Computed values

r²SCAN+D4 run on wurtzite cadmium(II) oxide finished: volume = 16.0 Å³ per atom [experiment: CdO (Fm-3m): volume 12.94 Å³/atom (diffraction)]
r²SCAN+D3(BJ)-ATM run on ZnCd2C3N6 (space group C2/m), +2% biaxial strain in the (010) plane finished: energy relative to the unstrained cell = 6.969 meV/atom, mean in-plane stress, positive in tension = 4.526 GPa
PBEsol+D3(BJ) run on BeZnS2 (space group P-4m2), at 3 GPa finished: volume = 15.7 Å³ per atom
DFT-r2SCAN run on ordered Mg0.5Cd0.5S0.5Se0.5 (space group P3m1), -0.5% biaxial strain in the (0001) plane finished: lattice constant a = 4.152 Å, lattice constant c = 6.846 Å, density = 4.025 g/cm³, mean distance to the nearest neighbour = 2.526 Å, shortest distance from Se to its first shell of neighbours = 2.577 Å, longest distance from Se to its first shell of neighbours = 2.615 Å